DFT results

DFT-HSE06 predicts that KLaZr2O6 (P4/mmm) has a computed lowest direct bandgap of 4.813 eV. HSE06@PBE gives ordered AlP<sub>0.5</sub>As<sub>0.5</sub> (No. 8) (under biaxial strain of +1.6% in the (001) plane, other dimensions fixed) a computed E<sub>g</sub> of 2.18 eV. MACE-MPA-0 (machine-learned potential) gives AlRuLa<sub>2</sub>O<sub>6</sub> (No. 123) a c<sub>44</sub> of 42.72 GPa, a VRH Poisson's ratio of 0.356, a polycrystalline P-wave velocity of 6.495 km/s, a polycrystalline transverse sound velocity of 3.074 km/s and an elastic Debye temperature θ<sub>D</sub> of 451.0 K. DFT-PBE gives RhFeC (No. 62) a lattice parameter along the a axis of 5.300 Å, a b-axis length of 3.835 Å and a unit-cell parameter c of 5.971 Å. DFT-r2SCAN gives In2BAlN4 (I-4) (-2% biaxial strain in the (001) plane) a strain energy E<sub>s</sub> of 7.696 meV per atom and a mean in-plane normal stress in the tension-positive convention of -5.695 GPa. PBEsol+U gives zinc-blende ZnS (F-43m) a computed lowest direct bandgap of 2.523 eV. Experiment gives it a band gap of 3.6 eV (sphalerite, at Γ). CHGNet 0.3.0 (machine-learned potential) predicts that CuO (copper monoxide) (No. 131) (+2.4% strain along the [001] axis, no transverse cell relaxation) has a lowest q = 0 optical phonon frequency ν<sub>opt</sub> (minus sign if imaginary) of 120.7 cm^-1. DFT (LDA) gives Te<sub>3</sub>MoO<sub>12</sub> (No. 65) a crystal density of 5.223 g cm⁻³, an average nearest-neighbour interatomic distance of 1.878 Å, a lattice parameter along the a axis of 7.526 Å, a b-axis length of 15.05 Å, a unit-cell parameter c of 3.765 Å and an average Te-site bond length (6 nearest neighbors) of 1.884 Å. DFT-PBEsol predicts that Li<sub>5</sub>PS<sub>4</sub>Cl<sub>2</sub> (No. 38) ((001) in-plane biaxial strain of -1%) has an electron effective mass m* of 1.20 mₑ. HSE06@PBE gives ordered W<sub>0.5</sub>Mo<sub>0.5</sub>Se<sub>2</sub> (No. 187) ((0001) in-plane biaxial strain of +0.75%) a computed lowest direct bandgap of 1.883 eV. Experiment gives unstrained W0.5Mo0.5Se2 (alloy, P63/mmc) a smallest direct gap of 1.56 eV (optical absorption at room temperature). DFT-HSE06 predicts that MnNaH<sub>3</sub> (No. 221) ((111) in-plane biaxial strain of -0.75%) (remark: not the ground state) has a computed E<sub>g</sub> of 2.50 eV. PBE+D3 predicts that ordered Sn<sub>2.5</sub>Ge<sub>0.5</sub>C<sub>2</sub> (No. 44) (remark: doubtful) has a density of electronic states g(E) within roughly 0.2 eV on either side of the Fermi level of 0.083 states/eV per atom.